Simulation summary

Pb3Cl2Br4 in P-3m1 | HSE12s | calculated smallest valence-to-conduction band gap at the same k-point 3.598 eV | optical transition energy (median) 6.522 eV
C9H5N in P-1, #2, (001) in-plane biaxial strain of +0.75% | r²SCANh | calculated smallest valence-to-conduction band gap at the same k-point 3.760 eV
CuGe2P3 in Cc, #9, external pressure of 1 GPa | TASK | calculated smallest valence-to-conduction band gap at the same k-point 0.988 eV [experiment: CuGe2P3 (E1, F-43m) at ambient pressure: optical gap = 0.9 eV (powder, 300 K, diffuse reflection)]
SnMg2SiN4 in I-4, #82 | r²SCAN+D3(BJ) | calculated smallest valence-to-conduction band gap at the same k-point 2.956 eV
rock-salt germanium telluride, external pressure of 4 GPa | HSE06 hybrid DFT (remark: doubtful: the result may have an error that comes from the set-up or the analysis) | calculated smallest valence-to-conduction band gap at the same k-point 0.290 eV
Cu3K2RbSb2 in R-3m, #166, constrained to the RbK2Cu3As2 lattice | HSE06 hybrid DFT | calculated smallest valence-to-conduction band gap at the same k-point 1.692 eV | G_VRH 16.01 GPa | isotropic Young's modulus in the Voigt–Reuss–Hill (VRH) scheme 41.94 GPa | stiffness matrix element C11 54.13 GPa | stiffness matrix element C12 26.12 GPa | stiffness matrix element C13 26.50 GPa
Ca2ZrTiN4 in P4mm | M05-2X | calculated smallest valence-to-conduction band gap at the same k-point 5.170 eV
GaScN2 in P3m1, #156, external pressure of 3 GPa | HSE06 hybrid DFT | calculated smallest valence-to-conduction band gap at the same k-point 3.491 eV
tantalum pentoxide in C2/m, #12, external pressure of 12 GPa | TPSSh | calculated smallest valence-to-conduction band gap at the same k-point 3.118 eV | optical transition energy (median) 8.268 eV [experiment: Ta2O5 (Amm2) at ambient pressure: band gap = 4.0 eV (powder, diffuse reflectance)]
C6H14N4O4S2 in P-1, #2, external pressure of 2 GPa | GW (G0W0@HSE06) | calculated smallest valence-to-conduction band gap at the same k-point 5.762 eV
SnPb2Mg2Se5 in I4/mmm, #139, external pressure of 8 GPa | r2SCAN meta-GGA (remark: doubtful: the gap is so narrow that the bands may be crossed or inverted) | calculated smallest valence-to-conduction band gap at the same k-point 0.062 eV
Pb7STe6 in R-3m, at 2 GPa | MS0 | calculated smallest valence-to-conduction band gap at the same k-point 0.617 eV